Calculated properties

Crystal, Space group, System, Functional, Remark, Result, experimental value
PbSi, Fm-3m, -, DFT-PBEsol, -, calculated E_gap 0.00 eV, -
Cd4GeO8Si, P3m1, -, PBEsol+D3(BJ), -, formation energy from the elements -1.59 eV per atom, -
CO6Si2, C2, +1% uniaxial strain along [010], HSE06@PBE, -, calculated E_gap 8.03 eV, -
HfN2W, P-6m2, P-6m2 order with 25% unlike pairs, rSCAN, -, density of states N(E) averaged over approximately E_F ± 0.4 eV 0.154 states/eV per atom, -
ScNiP, F-43m, -, WC, -, shear modulus (VRH average) 76.58 GPa; VRH-averaged elastic modulus E 194.8 GPa; elastic stiffness constant C11 239.9 GPa; elastic stiffness constant C12 93.64 GPa; elastic stiffness constant C44 78.97 GPa, -
HfO8Sn3, C222, "-2.25% biaxial strain in the (001) plane, other dimensions held", DFT-PBEsol, -, energy difference ΔE with respect to the unstrained lattice 16.43 meV/atom; mean in-plane stress (negative in compression) -8.405 GPa, -
ZnCNi3, Pm-3m, +3% biaxial strain in the (001) plane, SCAN, -, V/N 10.7 Å^3/atom, -
perovskite barium zirconium sulfide, -, +2% biaxial strain in the (100) plane, DFT-PBEsol, -, energy difference ΔE with respect to the unstrained lattice 5.033 meV/atom; mean in-plane stress (negative in compression) 1.706 GPa, -
Hf4Ni7Ge6, Im-3m, -, DFT-r2SCAN, -, length of lattice vector a 7.839 angstrom; volumetric mass density 10.76 g/cm3; mean nearest-neighbour distance 2.516 angstrom; d_min(Ge–first shell) 2.434 angstrom; longest Ge–neighbour distance in the first coordination sphere 2.476 angstrom, -
S2Se2TiW, P3m1, at 3 GPa, rev-vdW-DF2, -, density of states N(E) averaged over approximately E_F ± 0.2 eV 0.315 states/eV per atom, -
Hf3O8Si, P2/m, -, DFT-PBEsol, -, d_min(O–first shell) 1.723 angstrom; longest O–neighbour distance in the first coordination sphere 2.104 angstrom, -
HgSeSnTe, Pm, -, DFT (LDA), doubtful: it includes the strain energy of another functional's geometry, formation energy from the elements -0.16 eV per atom, -
WTe2 (tungsten ditelluride), -, atomically thin sheet, HSE06@PBE, -, ionisation energy 4.81 eV, -
BaBiSr, I4/mmm, -, DFT-PBEsol, -, V/N 39.7 Å^3/atom, -
BaTiO3 (barium titanate), Amm2, +2% uniaxial strain along [010], DFT-r2SCAN, -, calculated smallest valence-to-conduction band gap at the same k-point 3.584 eV, "unstrained BaTiO3 (tetragonal, P4mm): smallest direct gap = 3.05 eV (single crystal, 298 K, from k^2 extrapolation, optical absorption edge)"
S5SbTa, Cmcm, -, MACE-MPA-0 (machine-learned potential), -, formation energy from the elements -0.10 eV per atom, -
O8TiZr3, P-4m2, at 6 GPa, DFT-PBE, -, calculated smallest valence-to-conduction band gap at the same k-point 2.406 eV, -
C2NbTa, P-6m2, -, DFT-PBEsol, -, formation energy from the elements -0.44 eV per atom, -
MgO2Zn, R-3m, -2.4% biaxial strain in the (0001) plane, PBE0@PBE, -, calculated E_gap 5.06 eV, "Mg0.5Zn0.5O (alloy): band gap = 4.5 eV (film, metastable solid solution)"
CoInMnNb, F-43m, -, DFT-PBE, -, DOS at E_F 0.193 states/eV per atom; average Fermi velocity 1.614 10⁵ m/s, -
Na4Ca2CS2, P4/mmm, -, DFT (LDA), -, density of states N(E) averaged over approximately E_F ± 0.2 eV 0.870 states/eV per atom, -
BGaP2, P-4m2, at 1.5 GPa, PBEsol+D3, -, calculated smallest valence-to-conduction band gap at the same k-point 0.735 eV, -
α-tin monoxide, -, +3.6% biaxial strain in the (001) plane, r²SCAN+rVV10, -, energy difference ΔE with respect to the unstrained lattice 24.53 meV/atom; mean in-plane stress (negative in compression) 6.078 GPa, -
GeO2 (germanium dioxide), C222_1, -2% biaxial strain in the (001) plane, DFT-PBEsol, -, V/N 15.8 Å^3/atom, unstrained GeO2 (P42/mnm): volume = 9.26 Å³/atom (diffraction)
C2CrMo, P-3m1, -, DFT-PBEsol, -, V/N 9.3 Å^3/atom, -
SiO2, I41/amd, at 9 GPa, PBE+D3(BJ), doubtful: it includes the strain energy of another functional's geometry, enthalpy difference with respect to the P3121 structure -10.06 meV/atom, -
ClCu2I, R-3m, -, PET-OMat-S (machine-learned potential), -, formation energy from the elements -0.16 eV per atom, -
InAlP2, Cm, -, GW (G0W0 from PBE), -, calculated smallest valence-to-conduction band gap at the same k-point 2.352 eV, "Al0.5In0.5P (alloy, F-43m): smallest direct gap = 2.61 eV (film, 6e+17 carriers per cm³, p-type cladding layer in laser structure, photoreflectance)"
Cu3Ge (copper germanide), Pm-3m, -, PET-OMat-S (machine-learned potential), -, shear modulus (VRH average) 28.17 GPa; VRH-averaged elastic modulus E 78.06 GPa; elastic stiffness constant C11 140.6 GPa; elastic stiffness constant C12 100.4 GPa; elastic stiffness constant C44 35.31 GPa; ν_H 0.386, -
Pt2Si, P-62m, -, DFT-PBE, -, density of states N(E) averaged over approximately E_F ± 0.2 eV 0.208 states/eV per atom, -
Ti2TaVC4, C2/m, -, PW91, -, density of states N(E) averaged over approximately E_F ± 0.2 eV 0.373 states/eV per atom, -
InN2Tl, P3m1, -1% biaxial strain in the (10-10) plane, DFT-PBE, -, V/N 17.4 Å^3/atom, -